Computed values

| crystal | space group | case | theory | remark | cell volume per atom [Å³ per atom] | measured |
|---|---|---|---|---|---|---|
| Ge3MoSi3W2 | Cm | under biaxial strain of +0.75% in the (001) plane | PBE | - | 15 | - |
| HfN5Nb4 | I4/mmm | - | PET-OMAD-S (machine-learned potential) | - | 11 | - |
| rock-salt CdSe | - | - | PBEsol | - | 22 | CdSe (P63mc): volume = 28.05 Å³/atom (diffraction) |
| BaCu2O2 | I41/amd | - | LDA+U | - | 16 | volume = 16.48 Å³/atom (diffraction) |
| thiospinel Cr2FeS4 | - | - | PET-OMat-S (machine-learned potential) | not the ground state | 18 | volume = 17.83 Å³/atom (diffraction) |
| HfPtSe2Te2 | P2/m | - | MACE-MPA-0 (machine-learned potential) | - | 28 | - |
| Al2C4Ta3Zr3 | P3m1 | - | MACE-MPA-0 (machine-learned potential) | - | 14 | - |
| Ge4Ni3Pt | Pm | - | PET-OMat-S (machine-learned potential) | - | 15 | - |
| Zn5S3Se2 | R3m | - | r²SCAN | - | 21 | - |
| Ce2NiSi3 | P-6m2 | +3% [11-20] uniaxial strain | SevenNet-l3i5 (machine-learned potential) | - | 19 | - |
| Ni3PtSi4 | Pm | under biaxial strain of +2.4% in the (010) plane | MACE-MPA-0 (machine-learned potential) | - | 13 | - |
| AsGa2P | Cmm2 | - | PBEsol | - | 21 | - |